Computed values

| Formula | Symmetry | expt. | Functional | Energy of formation [eV/atom] |
|---|---|---|---|---|
| calcium tellurate | P2/c | - | r²SCAN | -1.9 |
| cesium platinide | P63/mmc | - | PBE | 0.0 |
| LuPt2In | Fm-3m | - | r²SCAN | -1.0 |
| Cs2Pt7 | P6/m | - | r²SCAN | -0.1 |
| rutile-type palladium(II) fluoride | - | formation enthalpy = -495 kJ/mol, or -1.71 eV per atom (at 298 K, by solution calorimetry) | r²SCAN | -1.4 |
| NiTiNbSe6 | P3m1 | - | r2SCAN+rVV10 | -0.9 |
| Mg4O3Cl2 | P-3m1 | - | r²SCAN | -2.5 |
| SrCa2Ni9 | R-3m | - | r²SCAN | -0.1 |
| sulvanite-type copper tantalum selenide | - | - | r²SCAN | -0.6 |
| alpha-aluminum arsenate | - | formation enthalpy = -1431.1 kJ/mol (298.15 K) | r²SCAN | -2.2 |
| PbSb2F14 | P-1 | - | r2SCAN+rVV10 | -2.3 |
| TiNiSi-type YbPdSb | - | - | r²SCAN | -1.1 |
| tin disulfide | Fd-3m | SnS2 (P-3m1): formation enthalpy = -154 kJ/mol (298 K) | r2SCAN+rVV10 | -0.5 |
| InIrV2O8 | C2/m | - | r²SCAN | -2.0 |
| RbScO2 | P63/mmc | - | r²SCAN | -2.9 |
| Ba2Sr2Cu13 | P6/mmm | - | PBE | 0.0 |
| Ba2CdAs2 | P-4m2 | - | PBE | -0.8 |
| Rb3PSe4 | Pnma | - | r2SCAN+rVV10 | -1.1 |
| CrB-type LaGa | Cmcm | - | r²SCAN | -0.7 |
| PdPtIn | C2/m | - | r²SCAN | -0.5 |
| sodium yttrium bromide | P-31c | - | r2SCAN+rVV10 | -1.9 |
| Lu3Y3Th2Rh8 | Pm-3m | - | r2SCAN+rVV10 | -0.9 |
| Th3CN2 | P-3m1 | - | PBE | -1.1 |
| PdHgCd2 | Fm-3m | - | r²SCAN | -0.2 |